First-principles data

## NaSmGeS4 [P21, monoclinic]
r2SCAN, at 0 K, by one route results
spontaneous polarisation: 1.4 μC/cm²

## La2AlSi3 [Imm2]
r2SCAN+rVV10 results
atomic volume: 22.2 Å³/atom

## CaGaGe [P63/mmc, hexagonal]
r²SCAN results
atomic volume: 22.1 Å³/atom
measured: volume 22.31 Å³/atom (diffraction)

## YbNbN2 [R-3m, rhombohedral]
r²SCAN results
atomic volume: 11.8 Å³/atom

## La2Cu2Br [P-6m2, hexagonal]
r²SCAN results
E_f: -0.79 eV atom⁻¹

## ordered Na0.5Li0.5Cl [P4/mmm, tetragonal]
r²SCAN results
atomic volume: 19.7 Å³/atom

## SrCaNF [R3m]
r2SCAN+rVV10 results
remark: without LO-TO splitting
highest phonon wavenumber at q = 0 (without LO–TO splitting): 462 cm⁻¹

## trigonal Rb2GeF6
r²SCAN results
clamped-ion dielectric permittivity ε(∞): 2.07
frequency of the softest optical mode at the Brillouin-zone center: 71 cm⁻¹
highest zone-centre phonon wavenumber with the longitudinal-optical (LO) correction: 634 cm⁻¹

## Cs2Te2O5 [Amm2, orthorhombic]
HSE06 results
total magnetic moment per atom: 0.00 Bohr magnetons per atom

## PN [Pnma, orthorhombic]
HSE06 results
E_f: -0.05 eV atom⁻¹

## YZrN2 [I41/amd, tetragonal]
PBEsol with the coupling to phonons results
electronic specific heat coefficient γ: 3.57 mJ/(mol K²)

## Ti2O2NI [P21/m, monoclinic]
r2SCAN, for the best-conducting or the mean polarisation results
energy of the lowest-lying plasmon mode for the most conducting or the mean polarization: 3.03 eV

## Fe2Se3 [Cc, monoclinic]
r²SCAN results
maximum local magnetic moment: 3.39 μB
magnetisation μ0M: 0.00 T
energy gain of the FM state over the most stable alternative spin configuration: -511 meV per magnetic atom

## LuZn3AuSe5 [P3m1, trigonal]
r2SCAN+rVV10 results
crystal density: 6.83 g/cm^3
ΔE vs. competing phases: 75 meV/atom
crystal binding energy relative to isolated atoms: 3.63 eV atom⁻¹

## TlSn4SbO12 [P21212, orthorhombic]
r²SCAN results
computed band gap: 1.43 eV

## BeO [Pbca, orthorhombic], temperature: 300, bands: hse06, carriers: holes, doping: 19
strained cells' levels (r2SCAN, without spin-orbit coupling) results
deformation potential E_def of the valence band: 2.7 eV

## Cs2NaBiCl6 [P-3m1]
r²SCAN results
clamped-ion dielectric permittivity ε(∞): 2.97

## pyrite-type SiN2
r²SCAN results
TD-DFT optical penetration depth δp at λ = 30.4 nm: 20.5 nm
TD-DFT optical penetration depth δp at λ = 58.4 nm: 4.7 nm
reflectivity at 30.4 nm (TDDFT): 2.31 %
reflectivity at 58.4 nm (TDDFT): 47.9 %

## CsCd4Sb2I3 [P-4m2, tetragonal]
r2SCAN+rVV10 results
atomic volume: 39.0 Å³/atom

## La2Ni3Ru3B4 [P6/mmm, hexagonal]
r²SCAN results
E_f: -0.37 eV atom⁻¹

## CaNiGe [Pnma, orthorhombic], wavelength: 350, thickness: 10
PBEsol results
lowest principal plasma energy: 3.10 eV
middle principal plasma frequency normalised by the highest: 0.91
reflectance (350 nm): 37 %
plasmonic FOM (−Re ε/Im ε) at 350 nm: 0.00
L* colour parameter: 73
colour coordinate a*: -3

## hexagonal ZnIn2S4 [P63mc, hexagonal]
r2SCAN+rVV10, averaged at 300 K results
mean hole effective mass mh*: 0.81 mₑ

## Ca2MnZnSb2F2 [P-4m2, tetragonal]
r²SCAN results
remark: or more
hole effective mass in the heaviest direction: 50 mₑ

## LiVB4 [P6/mmm, hexagonal]
r²SCAN results
crystal density: 3.31 g/cm^3
ΔE vs. competing phases: 34 meV/atom
crystal binding energy relative to isolated atoms: 5.67 eV atom⁻¹
density of states at the Fermi energy: 0.14 per eV per atom